First-principles data

According to LDA, trigonal GaAlNP [P3m1, No. 156] ((0001) biaxial strain, ε = -1%) has a volume of 14 Å³/atom.
According to rev-vdW-DF2, SnGeSb4Te8 [R-3m] (at 1.5 GPa) has a lattice parameter along the a axis of 4.285 Å, a lattice constant c of 81.19 Å, a theoretical density of 6.558 g/cm3, an average nearest-neighbor distance ⟨dNN⟩ of 3.025 Å, a minimum first-shell distance around Ge of 2.979 Å and a longest Ge bond length in the first coordination shell of 2.979 Å.
According to PBE, rhombohedral AlAs [R-3m, No. 166] (lattice fixed to that of AlSb) has an average nearest-neighbor distance ⟨dNN⟩ of 3.140 Å and an average distance from the As site to its 12 nearest neighbors of 3.206 Å.
In the lab, unstrained YSi2 (P6/mmm) shows a volume of 17.71 Å³/atom (diffraction). According to PBE, hexagonal YSi2 ((0001) biaxial strain, ε = +3%) has a volume of 20 Å³/atom.